DFT results

intermetallic La3Ag2Al in P-3m1, #164
functional: DFT-PBEsol
formation energy: -0.3 eV atom⁻¹

intermetallic TiCoAl in I4mm, #107, -1% strain applied along the [001] axis
functional: DFT-r2SCAN
density of states within about 0.2 eV of the Fermi energy: 0.932 states/eV per atom
mean magnitude of the group velocity on the Fermi surface: 2.186 10⁵ m/s
orientationally averaged unscreened plasma frequency: 3.363 eV
bare in-plane plasma frequency ωp,ab: 3.262 eV
c-axis unscreened plasma energy: 3.556 eV
(ρλ)_avg over directions: 12.90 10⁻¹⁶ Ω m²

Rb2AgAuSe2 (rubidium silver gold selenide) in P-6m2, #187
functional: DFT-PBEsol
arithmetic mean of the Voigt and Reuss shear moduli: 16.15 GPa
aggregate Young's modulus Y (VRH): 41.93 GPa
second-order elastic constant C11: 82.63 GPa
second-order elastic constant C12: 50.55 GPa
second-order elastic constant C13: 13.10 GPa
second-order elastic constant C33: 37.09 GPa

Zr2RuIn in P4/mmm
functional: TPSS
calculated Eg: 0.0 eV

TiHf3B4 (titanium hafnium boride) in Pmm2, #25
functional: HSEsol+SOC
density of states within about 0.2 eV of the Fermi energy: 0.362 states/eV per atom

SrZnO2 (strontium zinc oxide) in Pnma, #62, P = 8 GPa
functional: rigid-ion Morse (force field)
remark: without LO-TO splitting
highest phonon wavenumber at q = 0 (without LO–TO splitting): 794 cm^-1

AgSb3 in P4/mmm
functional: PBEsol+D3(BJ)
remark: doubtful: it includes the strain energy of another functional's geometry
formation energy: 0.2 eV atom⁻¹

Mn2CdHgS3Se in Pm, on the lattice of Zn2CdHgS3Se
functional: DFT-r2SCAN
remark: without LO-TO splitting
highest phonon wavenumber at q = 0 (without LO–TO splitting): 321 cm^-1

Ca3AuN (calcium gold nitride) in Pm-3m, #221, +1.2% strain applied along the [001] axis
functional: PET-MAD-S 1.6 (machine-learned potential)
atomic volume: 22 A^3/atom
measured: unstrained Ca3AuN (Pm-3m): volume 22.42 Å³/atom (diffraction)

SrPdBr6 (strontium palladium bromide) in R-3, #148
functional: DFT-PBEsol
remark: doubtful: two programs disagree under PBEsol
harmonic average of the effective mass of holes over crystal directions: 3.360 m_0

Ag3Cd2BiO6 (silver cadmium bismuth oxide) in C2/m, #12, biaxially strained by -3% in the (010) plane, cell otherwise fixed
functional: DFT-r2SCAN
⟨dNN⟩: 2.060 Å
distance from bismuth to the closest atom in its first coordination shell: 2.085 Å
d_max from Bi to its first coordination shell: 2.095 Å

Ba3SrSn2S8 (barium strontium tin sulfide) in C2, #5
functional: MS0
calculated minimum direct band gap: 3.130 eV

niggliite (SnPt)
functional: OFR2
atomic volume: 20 A^3/atom
measured: volume 19.81 Å³/atom (diffraction)

intermetallic PtCu2Al in F-43m, #216
functional: DFT-r2SCAN
unit-cell parameter a: 5.938 Å
density ρ: 11.08 g/cm^3
⟨dNN⟩: 2.571 Å

intermetallic Mo3CuAl2 in Pm, #6, lattice fixed to that of Ti3CuAl2
functional: DFT-PBEsol
density of states within about 0.2 eV of the Fermi energy: 0.746 states/eV per atom
orientationally averaged unscreened plasma frequency: 3.007 eV
(ρλ)_avg over directions: 15.83 10⁻¹⁶ Ω m²

Mg2Pb2SnS5 (magnesium lead tin sulfide) in R3m, #160, +2.4% strain applied along the [0001] axis
functional: DFT-HSE06
calculated minimum direct band gap: 1.391 eV
strain energy: 3.320 meV/atom
axial stress under uniaxial loading (tensile positive): 2.006 GPa